Crystal; Space group; Case; Method; Remark; Computed electronic band gap [eV]; experimental value
MgTe (magnesium telluride); P42/mnm; -; HSE; -; 3.29; MgTe (phase not stated): band gap 3.6 eV
Sc2NS; P63/mmc; (11-20) face, film thickness 6.6 Å; GGA-PBEsol; -; 0.00; -
K2CdO2; Pbcn; -; LDA; -; 1.48; -
Mg2Cd3Se2Te3; I-4m2; (100) surface, 8.9 Å film; HSE; -; 2.40; -
PtB (platinum monoboride); -; (100)-oriented film, about 8 Å thick, with cobalt in place of the outermost platinum; HSE12; -; 0.00; -
LiSnBr3; P21/m; (010) face, film thickness 8.6 Å; optB88-vdW; -; 3.06; -
SiSbTe3; R-3; -; HSE06+D3; -; 1.00; band gap 0.6 eV (powder, optical absorption edge)
Pd2SiGeSe6; Cm; -; HSE; -; 1.75; -
AgPb2ClBr4; C2/m; (100) face, film thickness 5.9 Å; PBEsol+D3(BJ); -; 2.02; -
CsHgBrI2; P21/m; (100) face, film thickness 7.8 Å; HSE; -; 3.61; -
CaVO3; -; (100)-oriented film, about 8 Å thick, with selenium in place of the outermost oxygen; HSE; doubtful; 0.47; -
Cu2I4BrCl; Pm; -; GGA-PBEsol; -; 0.53; -